Calculated properties

KLu(CO3)2 (space group C2/c, monoclinic)
functional: PBE0
heat of formation: -2.2 eV per atom

Po2S (space group R3m, rhombohedral)
functional: HSE06
computed Eg: 1.1 eV

He2FeZrF6 (space group I4/mmm, tetragonal)
functional: r2SCAN+U
net magnetic moment μ: 0.0 μB/atom

VMnCo2 (space group Fm-3m, cubic)
functional: r2SCAN
theoretical density: 7.82 g/cc
formation energy ΔEcp relative to the most competing phases: -34 meV/atom
atomization energy per atom: 4.55 eV per atom
density of states at the Fermi level: 0.66 per eV per atom

CaAu2Sn2 (space group P4/nmm)
functional: r2SCAN
net magnetic moment μ: 0.0 μB/atom

SrHfF6 (space group Cmme, orthorhombic)
functional: HSE06
computed direct band gap: 9.65 eV
theoretical density: 5.71 g/cc
formation energy ΔEcp relative to the most competing phases: 14 meV/atom

LuSCl (space group Pmmn)
functional: PBE
average volume per atom: 30 A^3/atom

NaCd4As3 (space group P-3m1, trigonal)
functional: r2SCAN
G: 19 GPa
Young's modulus (Y): 50 GPa

SrSiF6 (space group Fm-3m, cubic)
functional: PBE0
net magnetic moment μ: 0.0 μB/atom

BaHgSe2 (space group Pa-3, cubic)
functional: HSE06
computed Eg: 3.1 eV
observed: BaHgSe2 (Pmc21): band gap 1.56 eV (optical diffuse reflectance spectroscopy)

CdBeS2 (space group F-43m, cubic)
functional: r2SCAN
heat of formation: -0.9 eV per atom

NiIrAlSi (space group P21), no spin
functional: r2SCAN
heat of formation: -0.7 eV per atom

Cr2CF2 (space group P-3m1, trigonal)
functional: r2SCAN+rVV10
maximum atomic magnetic moment μ_max: 2.46 Bohr magnetons
net magnetization: 0.00 T
energy advantage of parallel spin alignment over the best alternative arrangement: -314.8 meV per magnetic atom

Fe7RhH (space group Cm, monoclinic)
functional: r2SCAN
net magnetic moment μ: 2.2 μB/atom

Na2NiO2 (space group I4/mmm, tetragonal)
functional: r2SCAN+rVV10
theoretical density: 3.33 g/cc
formation energy ΔEcp relative to the most competing phases: 62 meV/atom
atomization energy per atom: 3.92 eV per atom

ThCI (space group C2/m, monoclinic)
functional: r2SCAN+rVV10
theoretical density: 7.69 g/cc
formation energy ΔEcp relative to the most competing phases: -102 meV/atom
atomization energy per atom: 6.20 eV per atom
density of states at the Fermi level: 0.27 per eV per atom

KGdGeTe4 (space group P21, monoclinic)
functional: r2SCAN+rVV10
theoretical density: 5.30 g/cc
atomization energy per atom: 3.68 eV per atom

CsLaSe2 (space group R-3m, rhombohedral)
functional: r2SCAN
ion-clamped dielectric constant (r²SCAN): 4.83

TlFeF3 (space group Cmmm, orthorhombic)
functional: r2SCAN+U
E_AFM − EFM at the same geometry: -35.0 meV per magnetic atom
Δ(E_AFM − EFM) per +1% volumetric strain: 1.48 meV per magnetic atom
(V_↑↑ − V_↑↓)/V_↑↓: 0.40 %
ratio of magnetic moment magnitudes, parallel to antiparallel spin order: 1.01
−Δ(EFM − E_AFM)/(EFM − E_AFM) for a 1% volume increase: 4.2 %
energy difference EFM − E_AFM at the same geometry: 35 meV per magnetic atom

CuPt-ordered Ga2AsP (space group R3m, rhombohedral)
functional: HSE06
computed direct band gap: 1.86 eV
observed: GaP0.5As0.5 (alloy, F-43m): smallest direct gap 2.04 eV (polycrystal, 1e+17 carriers per cm³, 300 K, electroreflectance)

Cs3TlTeS (space group P21/m)
functional: optB86b-vdW
heat of formation: -0.9 eV per atom

NiScAsO6 (space group P312, trigonal), compare: mixture
functional: PBEsol against the same mixture
formation energy with respect to competing phases (PBEsol): -108 meV/atom

KTlS2 (space group I-4m2, tetragonal)
functional: HSEsol
net magnetic moment μ: 0.0 μB/atom

RbIrTcF6 (space group F-43m)
functional: r2SCAN
average volume per atom: 17 A^3/atom